First-principles data

Compound; Symmetry; Theory; Result; measured
orthorhombic CdP2; Pna2_1; HSE06+D3; E_form -0.13 eV/atom; -
beta-BLuO3; -; HSE06; theoretical bandgap energy 7.00 eV; -
β′-AgZn; Pm-3m; r²SCAN; mean atomic volume 15.5 A^3/atom; volume 15.72 Å³/atom (diffraction)
triclinic F11RbSb2; P-1; HSE06; theoretical E_g^dir 6.97 eV; -
monoclinic Ac2BeO4; P2_1/c; r²SCAN; "density 9.10 g/cc; atomization energy per atom 6.59 eV/atom"; -
orthorhombic Ca2H5Pd; Immm; r2SCAN+rVV10; E_form -0.62 eV/atom; -
tetragonal Li8Pb5; I4/mmm; PBE; "density 6.61 g/cc; E_compound − E_competing phases 9 meV/atom; atomization energy per atom 2.42 eV/atom; density of states at the Fermi level 0.30 per eV per atom"; -
monoclinic Se6ThZr; Pm; HSE06+D3; mean atomic volume 25.0 A^3/atom; -
monoclinic Cl2Se2Zr; C2/m; r2SCAN+rVV10; mean atomic volume 24.8 A^3/atom; -
ScPd3H; Pm-3m; r²SCAN; E_form -0.71 eV/atom; -
RbKGe2I6; P1; HSE06; theoretical bandgap energy 2.27 eV; -
BaCu2SeS; P4/nmm; r²SCAN; E_form -1.06 eV/atom; -
NaBaAs; P-62m; r2SCAN+rVV10; E_form -1.08 eV/atom; -
YThGa4; P6/mmm; r²SCAN; ρ(300 K) for 8 nm × 8 nm wire from r2SCAN 54.0 uOhm cm; -
tetragonal double perovskite GaO6SbSr2; -; a calculation of effective masses (r2SCAN on HSE06's structure, without spin-orbit coupling); "⟨m_h*⟩ 1.75 mₑ; conduction-band density of states effective mass 0.30 mₑ; minimum directional electron effective mass 0.28 mₑ; largest principal value of the conduction-band effective mass tensor 0.32 mₑ; energy separation to the next conduction band at the CBM 3.88 eV; density of states effective mass of holes m_dh 6.96 mₑ"; -
CuSiP2; I-42d; PBEsol, at 300 K with vibrations; atomic volume at room temperature with phonon contributions (PBEsol) 17.60 A^3/atom; -